DFT results

derived from the study of a defect (r2SCAN, against HSE06's band edges), and from the study of self-trapping (r2SCAN, with the carrier's self-interaction removed) gives SrAuO₂ in C2/m a hole-to-proton replacement energy of -0.67 eV.

DFT (r2SCAN) predicts that the (0001) surface of Sc4N3 in R-3m has an E_vac − EF of 4.71 eV.

PET-MAD corrected by r2SCAN, by classical dynamics predicts that Zr2GeSiSe2 in P-4m2 (temperature: 1200) has a mean linear thermal expansion coefficient from 300 to 1200 K by molecular dynamics with a DFT-corrected potential of 12.1 10⁻⁶/K.

B3LYP predicts that Sn₁₂Ge₁₁TeO₄₈ in P2/m has a calculated band-gap energy of 1.87 eV.

DFT (r2SCAN) predicts that Ba₈NiTa₁₆O₂₄(PO₃)(PO₄)₁₅ in R3 has a mass per unit volume of 5.57 g/cm³, an energy relative to competing phases of 31 meV atom⁻¹ and a cohesive energy of the solid of 6.42 eV per atom.

DFT (r2SCAN) predicts that TaRh₂B₂ in P3₁ has a mass per unit volume of 11.07 g/cm³, a cohesive energy of the solid of 6.53 eV per atom and an electronic DOS g(EF) of 0.501 per eV per atom.

DFT (r2SCAN) predicts that SrRuIn₄ in Pmma has a cell volume per atom of 24.4 A^3/atom.

r2SCAN+rVV10 predicts that the (21-30) surface of InN in P63mc has a specific surface energy of 1.79 J/m2.

r2SCAN+rVV10 gives the (10-2) surface of Ba2PdH4 in P21/c a specific surface energy of 0.59 J/m2.

DFT (r2SCAN) gives Ag₁₆Hg₇RhSi₈O₃₂ in Cmm2 a net magnetization of 0.00 μB per atom.

DFT (r2SCAN) gives ordered CdGa₀.₅Al₀.₅AsS in P2₁ a mass per unit volume of 4.65 g/cm³, an energy relative to competing phases of 14 meV atom⁻¹ and a cohesive energy of the solid of 3.21 eV per atom.

hybrid DFT (HSE06) predicts that WS₂ in P6̄2c has a calculated band-gap energy of 1.78 eV. In the lab, WS2 (2H, P63/mmc) shows a band gap of 1.35 eV.

r2SCAN+rVV10 gives MgAl₂Te₂S₂ in R3̄m a cell volume per atom of 26.1 A^3/atom.

DFT (r2SCAN) gives chalcopyrite AgGaSe₂ in I4̄2d a net magnetization of 0.00 μB per atom.

hybrid DFT (HSE06) gives Cu₂GeSe₃ in Cc a cell volume per atom of 21.9 A^3/atom. In the lab, it shows a volume of 21.48 Å³/atom (293 K, diffraction).

DFT (r2SCAN) gives CrV₂O₄ in P1 (remark: the magnetic order is undecided) a highest magnetic moment on any atom of 2.81 μB, a saturation magnetisation μ_0M_s of 0.32 T, a magnitude of the spin polarisation of the Fermi-level density of states of 38 % and an energetic preference for ferromagnetism over the lowest-lying alternative ordering of -157 meV per magnetic atom.

r2SCAN+rVV10 predicts that MgHg₂Te₃ in P3m1 has a net magnetization of 0.00 μB per atom.

HSE06+D3 predicts that P2O3 in P-1 has a calculated band-gap energy of 1.86 eV.

r2SCAN+rVV10 gives AlCl₂ in Pnna a mass per unit volume of 1.98 g/cm³, an energy relative to competing phases of 276 meV atom⁻¹ and a cohesive energy of the solid of 3.50 eV per atom.

DFT (r2SCAN) gives La₂O₂(O₂) in P3₁21 an E_f of -3.14 eV per atom.

r2SCAN+rVV10 gives Y₇Cu₃Te₁₂ in P1 a mass per unit volume of 5.77 g/cm³, an energy relative to competing phases of 15 meV atom⁻¹ and a cohesive energy of the solid of 4.65 eV per atom.

DFT (r2SCAN) predicts that NaLi₂Sc₄W₅Co₂ in P4/mmm has a mass per unit volume of 7.85 g/cm³, an energy relative to competing phases of 77 meV atom⁻¹, a cohesive energy of the solid of 4.98 eV per atom and an electronic DOS g(EF) of 0.49 per eV per atom.

DFT (r2SCAN) predicts that KTaO₂ in P6₃/mmc has a cell volume per atom of 12.5 A^3/atom.

DFT (r2SCAN) predicts that Ba3LaBC25F5 in P1 has a mass per unit volume of 3.89 g/cm³, an energy relative to competing phases of 32 meV atom⁻¹, a cohesive energy of the solid of 6.96 eV per atom and an electronic DOS g(EF) of 0.20 per eV per atom.

DFT (r2SCAN) gives ZrSiSe in I4/mmm a bulk modulus B of 48 GPa. As measured, ZrSiSe (tetragonal P4/nmm) has a bulk modulus of 80 GPa (298 K, Birch-Murnaghan fit, B0' = 16, high-pressure synchrotron XRD).

hybrid DFT (HSE06) gives La₂ScAlO₆ in R3̄ a calculated Eg^dir of 6.05 eV and a calculated SOC-corrected band gap of 6.02 eV.

DFT (r2SCAN) predicts that BaZnH₄ in Pnma has a net magnetization of 0.00 μB per atom.

hybrid DFT (HSE06) predicts that CaBi₂O₆ in P4₂/mnm has a calculated band-gap energy of 0.94 eV.

DFT (r2SCAN) predicts that Tb₂ZnS₄ in Pnma has a bulk modulus B of 71 GPa.

DFT (r2SCAN) predicts that VMo₇ in P4/mmm has a net magnetization of 0.00 μB per atom.

B3LYP gives Zn₈Be₈Ge₁₅OsN₃₂ in P4̄ a calculated band-gap energy of 2.07 eV.

hybrid DFT (HSE06) predicts that TlInS₂ in R3̄m has an E_f of -0.60 eV per atom.